Calculated properties

compound  symmetry  system  functional  remark  result  lab value
KNaCdS2  I-4m2  -  r2SCAN+D3(BJ)  -  static dielectric constant 14.7  -
HfSnO  P3m1  -  SCAN+rVV10  -  density of states within about 0.2 eV of the Fermi level 0.255 states/eV per atom; mean Fermi velocity 8.121 10⁵ m/s  -
K2Ca2PAs  P4mm  -  PET-OMat-S (machine-learned potential)  -  elastic constant C44 5.98 GPa; Poisson's ratio (Hill average) 0.295; longitudinal speed of sound in a polycrystal 4.061 km/s; transverse speed of sound in a polycrystal 2.188 km/s; elastic Debye temperature 227.1 K  -
Cr2MoCo  Fm-3m  -  SCAN+rVV10  doubtful: it includes the strain energy of another functional's geometry  formation energy 0.26 eV/atom  -
CsZn2BO3Cl2  R32  -  HSE06  without LO-TO splitting  highest zone-center phonon 1271 cm-1  -
Na4OBrI  I4mm  -  HSE06+BSE  -  binding energy of the lowest direct exciton 0.634 eV; energy of the lowest bright exciton 2.906 eV; refractive index at 589 nm with excitons 1.959  -
Cd3Pt4Hg  I4/mmm  on the lattice of Cd3Pt4Zn  PBEsol  -  density of states within about 0.2 eV of the Fermi level 0.237 states/eV per atom  -
gamma-TeO2  -  +1.5% shear strain between [010] and [001]  HSE06  -  calculated smallest direct gap 4.469 eV  unstrained TeO2 (alpha-TeO2 (paratellurite), P41212): smallest direct gap = 3.79 eV (powder, diffuse reflectance spectroscopy)
Ag4AuSn  C2  -  r2SCAN  -  mean distance from Ag to its 12 nearest neighbours 2.956 Å  -
La4Pd3O8  I4/mmm  -  r2SCAN  -  calculated band gap 0.00 eV  -
PdCu2  C2/m  at 8 GPa  HSE06  -  density of states within about 0.2 eV of the Fermi level 0.206 states/eV per atom  -
K2MnI5Br  I4mm  on the lattice of Rb2MnI5Br  r2SCAN  -  density of states within about 0.2 eV of the Fermi level 0.312 states/eV per atom; spin polarisation near the Fermi level 35.01 %; largest spin moment on one atom 3.644 μB  -